First-principles data

* monoclinic La2AgF8 (010) surface (C2/m), film thickness 5.6 Å: SevenNet-l3i5 (machine-learned potential) surface energy 0.38 J/m2
* NaLaOsH6 (F-43m), Ba substituting for Na, 1 in 8: MS-PBEl (remark: doubtful: the moment doesn't fit the electron count, so bands are partly filled on this k-mesh) net magnetic moment of the simulation cell (spin only) 0.778 μ_B, highest spin magnetic moment among all atomic sites 0.040 μ_B
* orthorhombic Sc2InAlN4 (Cmmm), Ca dopant on a Sc site (Ca_Sc), 1 out of 8: DFT (r2SCAN) cell parameter a 6.319 angstrom, lattice parameter b 8.957 angstrom, c lattice constant 3.143 angstrom, average bond length at the dopant site (6 nearest neighbors) 2.328 angstrom, change in average atomic volume 1.583 %
* KTaO3 (Pm-3m): DFT (LDA) polycrystalline shear modulus in the Voigt-Reuss-Hill approximation 139.3 GPa, Hill-averaged Young's modulus 346.1 GPa, elastic constant C11 507.5 GPa, elastic constant C12 82.28 GPa, elastic constant C44 104.3 GPa, νH 0.242; vs experimental value: shear modulus = 124 GPa, Young's modulus = 316 GPa, C11 = 431 GPa (cubic, single crystal, 298 K), C12 = 103 GPa (cubic, single crystal, 298 K), C44 = 99 GPa (cubic perovskite, single crystal, Brillouin scattering), Poisson's ratio = 0.27
* tetragonal Hf3RhCu2 (P4/mmm): hybrid DFT (HSE06) theoretical bandgap energy 0.00 eV
* monoclinic CsNaCd2Sb2 (C2/m): DFT (r2SCAN) cell parameter a 8.441 angstrom, lattice parameter b 4.884 angstrom, c lattice constant 9.559 angstrom, ρ 5.261 g/cm³, mean NN distance 3.102 angstrom, Cd–neighbour distance averaged over the 7 closest atoms 3.072 angstrom
* orthorhombic InMnF3 (010) surface (Ama2), film thickness 13.5 Å: DFT (r2SCAN) (remark: not the ground state) surface energy 0.17 J/m2
* trigonal MgZrSb2 (P-3m1), Cu dopant on a Mg site (Cu_Mg), 1 out of 9: r2SCAN+SOC electronic density of states near the Fermi level (within about 0.4 eV) 0.307 states/eV per atom
* cubic Cs2PoBr6 (Fm-3m), In dopant on a Po site (In_Po), 1 out of 4: DFT (LDA) (remark: doubtful) net magnetic moment of the simulation cell (spin only) 0.000 μ_B, highest spin magnetic moment among all atomic sites 0.000 μ_B
* tetragonal PdTl2Br4Cl2 (I4/mmm): DFT (r2SCAN) (remark: doubtful: the cell and its end members may not have kept one structure) enthalpy of mixing ΔH_mix from the Fm-3m end members PdTl2Cl6 and PdTl2Br6 1.557 meV/atom
* monoclinic Zr2WMoC4 (P2/m), neutral antisite Zr on the Mo sublattice (Zr_Mo), 32 atoms per supercell, pure elements as reference: DFT (r2SCAN) defect formation energy -1.84 eV
* cubic Pt7Cu (Fm-3m), Ni dopant on a Cu site (Ni_Cu), 1 out of 4: DFT (r2SCAN) (remark: doubtful) net magnetic moment of the simulation cell (spin only) 3.459 μ_B
* cubic Cs2LiCoC6N6 (Fm-3m): revTPSS theoretical max. energy gap near EF 4.427 eV, theoretical energy separation between the highest filled and lowest empty states 4.427 eV
* trigonal Cd2Hg2SSe3 (P3m1): rMS-RPBEl theoretical energy separation between the highest filled and lowest empty states 0.000 eV
* monoclinic La2PdZn (P21/m): MS-PBEl (remark: doubtful: it includes the strain energy of another functional's geometry) E_form -0.55 eV atom⁻¹
* SrPd2Al (Pmmn), (010) surface, 13.7 Å film: DFT (r2SCAN) work function φ 3.57 eV